Simulation summary

W₄SeS₇ (#8), (100) in-plane biaxial strain of -3%, no out-of-plane cell relaxation by r²SCAN+rVV10 -> calculated band-gap energy 1.13 eV
Si₇C₄Ge₃ (#44), under biaxial strain of +1.5% in the (001) plane by PBE -> calculated band-gap energy 0.00 eV
TlGaSeTe (P3m1), -2.4% biaxial strain in the (0001) plane by PBE+D3 -> calculated band-gap energy 0.00 eV
MoWS₂Se₂ (#6), uniaxial ε_[100] = +4.5%, ε_⊥ = 0 by LDA -> calculated band-gap energy 0.67 eV; vs experiment: MoWS2Se2 (alloy, P63/mmc): optical gap 1.74 eV (nanostructure, UV-Vis absorbance)
GaB₅N₆ (#189) by PBE0 -> calculated band-gap energy 5.91 eV
PtIrCs₄F₁₂ (#164) by HSE06+D3(BJ) -> calculated band-gap energy 2.21 eV
Pt2NI (P-4m2) by HSE06 -> calculated band-gap energy 0.00 eV
Nb₂PbCaO₆ (#123) by PW91 -> calculated band-gap energy 0.00 eV
HfSSe (#156) by HSE06@PBE -> calculated band-gap energy 1.34 eV
Mg2AsCl (P3m1) by HSE06@PBE -> calculated band-gap energy 2.01 eV
Ta2O5 (Cmmm), -1% uniaxial strain along [010] by HSE06@PBE -> calculated band-gap energy 3.90 eV; vs experiment: unstrained Ta2O5 (Amm2): band gap 4.0 eV (powder, diffuse reflectance)
Rh₂CuSe₄ (#227), under biaxial strain of +0.5% in the (110) plane by PBEsol -> calculated band-gap energy 0.00 eV; vs experiment: unstrained Rh2CuSe4 (spinel, Fd-3m): band gap 0 eV (a metal, no gap)
Sr₃Ba₃Rb₂ (#160) by PBE+SOC -> calculated band-gap energy 0.00 eV
spinel In₂CdO₄ by PBE0@PBE -> calculated band-gap energy 2.97 eV
ZnSiN₂ (#160) by GW (G0W0 from PBE) -> calculated band-gap energy 1.97 eV
rock-salt AlN by GW (G0W0 from PBE) -> calculated band-gap energy 6.03 eV; vs experiment: AlN (wurtzite, P63mc): band gap 6.2 eV (300 K, direct)
cubic PbTiO3 (Pm-3m) by GW (G0W0 from PBEsol) (remark: doubtful: the step to a band edge, which was taken from another method's bands, may not hold here) -> calculated band-gap energy 3.11 eV
AgCuCl2 (P3m1), +1.2% biaxial strain in the (0001) plane by HSE06 -> calculated band-gap energy 2.07 eV
NbLaBa₂O₆ (#12), under biaxial strain of +0.75% in the (010) plane by PBEsol -> calculated band-gap energy 3.10 eV
Al₃Ga₂InAs₆ (#6), +1.5% shear, axes [010] and [001] by HSE06@PBE -> calculated band-gap energy 1.47 eV
TaPbS2 (P63/mmc) by r²SCAN+rVV10 -> calculated band-gap energy 0.00 eV; vs experiment: band gap 0 eV (a metal, no gap)
MgGeN2 (P3m1), +1.5% uniaxial strain along [0001] by HSE06@PBE -> calculated band-gap energy 1.48 eV; vs experiment: MgGeN2 (Pna21): band gap 4.28 eV (film, optical transmittance)
ZrSn4S8Se2 (P3m1), +1.5% biaxial strain in the (0001) plane by rev-vdW-DF2 -> calculated band-gap energy 0.65 eV
TlSe-type InTe, P = 6 GPa by LDA (VWN) -> calculated band-gap energy 0.00 eV; vs experiment: InTe (I4/mcm) at ambient pressure: band gap 0.22 eV (polycrystal, optical absorption)
NbTa₃O₁₀ (#6), (001) in-plane biaxial strain of +1.6%, no out-of-plane cell relaxation by LDA -> calculated band-gap energy 2.07 eV
Zn₃LaSi₂ (#191), initial structure: P6/mmm by PBE -> calculated band-gap energy 0.00 eV
zinc-blende CdS (F-43m), at 2 GPa by r²SCAN+D3(BJ) -> calculated band-gap energy 1.61 eV; vs experiment: CdS (sphalerite, F-43m) at ambient pressure: band gap 2.42 eV (298 K)
W2S3Se (P3m1) by PBE -> calculated band-gap energy 0.93 eV
SnO (#31) by PBEsol+D3(BJ) -> calculated band-gap energy 1.17 eV; vs experiment: SnO (P4/nmm): band gap 0.7 eV
ZnMnSe₂ (#12) by PBEsol+U -> calculated band-gap energy 0.83 eV
GeSi₉ (#160), under biaxial strain of +3% in the (0001) plane by r²SCAN+rVV10 -> calculated band-gap energy 0.47 eV
RhIr (#47), under uniaxial strain of -0.5% in the [001] direction by LAK -> calculated band-gap energy 0.00 eV